First-principles data

We ran r2SCAN on tetragonal Fe2Nb2Ta3 (I4/mmm) and found that its mean net atomic charge of Ta from Bader analysis is 0.49 e, its mean net atomic charge of Nb from Bader analysis is 0.06 e and its mean net atomic charge of Fe from Bader analysis is -0.79 e.
When hexagonal Al2Th (P6/mmm) is calculated with r2SCAN, the real permittivity ε′ at 633 nm is -3.9 and the imaginary dielectric function ε_2(633 nm) is 24.
We ran r²SCAN+rVV10 on orthorhombic CuGaLa2Se5 (Cmc21) and found that its electron effective mass m_e* along the a direction is 0.17 m₀, its electron effective mass m_e* along the c direction is 0.68 m₀ and its conduction-band effective mass along b is 0.72 m₀.
When hexagonal Se3TeW2 (P-6m2) is calculated with r²SCAN+rVV10, the W 5d electron count per atom (filled states) is 5.0, the centre of gravity of the occupied W 5d states with respect to the top of the valence band is -3.17 eV, the Te 5s electron count per atom (filled states) is 1.8, the centre of gravity of the occupied Te 5s states with respect to the top of the valence band is -11.36 eV, the Te 5p electron count per atom (filled states) is 4.1 and the centre of gravity of the occupied Te 5p states with respect to the top of the valence band is -3.34 eV.
When rhombohedral Bi3GeTe4Y8 (R-3m) is calculated with r²SCAN+rVV10, the Bi NQCC (absolute value) is 38.6 MHz and the Bi NQR frequency ν_NQR (highest line) is 6.44 MHz.
We ran r2SCAN on YAlO3 (Pmc21) and found that its V/N is 10.9 Å³/atom. Experimentally, YAlO3 (P63/mmc) has a volume of 12.34 Å³/atom (diffraction).
We ran r2SCAN on monoclinic NaO5PaTi (C2/c) and found that its density-of-states mass of conduction electrons is 24 m₀, its electron effective density of states (Nc) at room temperature is 2.9e+21 cm^-3, its energy separation between the two lowest conduction bands is 0.00 eV, its m_h is 2.4 m₀, its density-of-states mass m_d* for holes is 6.1 m₀ and its valence band effective density of states N_v at room temperature is 3.8e+20 cm^-3.
We ran r²SCAN+rVV10 on triclinic C4H10Sb (P-1) and found that its density-of-states mass of conduction electrons is 1.7 m₀, its electron effective density of states (Nc) at room temperature is 5.5e+19 cm^-3, its energy separation between the two lowest conduction bands is 0.01 eV, its m_h is 0.27 m₀, its density-of-states mass m_d* for holes is 1.3 m₀ and its valence band effective density of states N_v at room temperature is 3.6e+19 cm^-3.
We ran r2SCAN on orthorhombic GaO6Tm3 (Cmc21) and found that its electron effective mass m_e* along the c direction is 0.42 m₀, its electron effective mass m_e* along the a direction is 0.46 m₀ and its conduction-band effective mass along b is 0.46 m₀.
When triclinic C14H10O5 (P-1) is calculated with r²SCAN+rVV10, the electron effective mass m* along a direction tilted 7° from the reciprocal axis a* is 1.7 m₀, the m_e* at 8° from b is 11 m₀ and the effective electron mass at 8° to the ab-plane normal is 39 m₀.
When monoclinic Br8Fe2Nb (C2/m) is calculated with r²SCAN+U+rVV10 shifted to the HSE06 gap, the n_∞ is 2.16, the high-frequency dielectric constant ε_∞ is 4.68, the refractive index at 589 nm is 2.44, the zero-frequency electronic birefringence Δn(0) is 0.307, the birefringence at 589 nm is 0.733 and the E_onset (direct absorption, α = 1/μm) is 1.62 eV.
We ran r²SCAN with spin–orbit coupling on monoclinic Br7CsGe2Rb2 (C2/m) and found that its valence-band spin-splitting energy is 0.00 meV, its VB spin-splitting coefficient α is 0.00 eV Å, its CB spin splitting is 0.00 meV and its conduction-band spin-splitting coefficient α is 0.00 eV Å.
When TlHg5Cl11 (C2/m) is calculated with r²SCAN+rVV10, the shear modulus is 8.6 GPa, the tensile modulus is 22.4 GPa, the Poisson's ratio (μ) is 0.30, the density is 5.85 g cm⁻³, the bulk modulus under hydrostatic loading is 18.3 GPa and the A_U is 0.35.
We ran r²SCAN+U on ushkovite (MgFe2(PO4)2(OH)2·8H2O) and found that its theoretical min. direct gap is 2.76 eV.
We ran r²SCAN+rVV10 on monoclinic C8H10Cl2N6Zn (C2/c) and found that its V/N is 10.8 Å³/atom.
When monoclinic BCs2KP2 (C2/m) is calculated with HSE06, the theoretical min. direct gap is 2.58 eV and the theoretical band-gap energy (incl. SOC) is 2.58 eV.